DFT results

Task: estimate the r2SCAN result for triclinic Ba(PF6)F (space group P-1, No. 2).
Answer: ω_LO,max 915 1/cm

Q: What does r2SCAN+rVV10 give for orthorhombic ZrSiTe4 (space group Cmc21, No. 36) (at T = 300 K)?
A: The size of cubic forces relative to harmonic forces in per cent for classical thermal motion is 18, the percentage of the inverse lifetime of heat-carrying phonons due to four-phonon collisions is 4 and the percentage of lattice thermal conductivity from wave-like tunnelling is 1.

Q: What does r2SCAN give for orthorhombic BaY2ZnO5 (space group Pnma, No. 62) (at T = 300 K)?
A: The frequency at 50% cumulative lattice thermal conductivity for 100 nm grains is 63 1/cm and the frequency at 90% cumulative lattice thermal conductivity for 100 nm grains is 267 1/cm.

Q: What does r2SCAN+rVV10 give for tetragonal Ba2HfSe2S2 (space group I4/mmm, No. 139)?
A: The hull distance is 0.0 meV/atom, the cohesive energy is 5.46 eV per atom, the density ρ is 5.62 g/cc and the DFT+SOC formation energy is -2.218 eV per atom.

Task: estimate the r2SCAN result for orthorhombic yttrium trifluoride (space group Pnma, No. 62).
Answer: centre wavenumber of the strongest Raman band 195 1/cm, Raman peak area percent (strongest line) 15, scattering efficiency of the strongest Raman line 8.6 ×10⁻⁹ per cm per sr, spectrally integrated Raman efficiency (all bands) 57 ×10⁻⁹ per cm per sr and average high-frequency dielectric constant ε_∞ 2.57
Experimentally, it has an electronic permittivity of 2.453 (along c, 295 K, polarized infrared reflectance).

Q: What does r2SCAN give for Na3LiZnTeO6 (space group C2) (at 300 K)?
A: The size of cubic forces relative to harmonic forces in per cent for classical thermal motion is 16, the percentage of the inverse lifetime of heat-carrying phonons due to four-phonon collisions is 12 and the percentage of lattice thermal conductivity from wave-like tunnelling is 10.

Q: What does r2SCAN give for trigonal BiAlTeO6 (space group P312, No. 149) (remark: signs depend on the cell's orientation)?
A: The r22^el is 0.70 pm/V and the r41^el is 0.00 pm/V.

Task: estimate the r2SCAN+rVV10 result for monoclinic Ge3SeS2 (space group P21/m, No. 11) (at T = 300 K).
Answer: lattice thermal conductivity κ_L in the a direction 0.91 W/(m·K), lattice thermal conductivity κ_l in the b direction 4.6 W/(m·K) and κ_ph ∥ c 0.80 W/(m·K)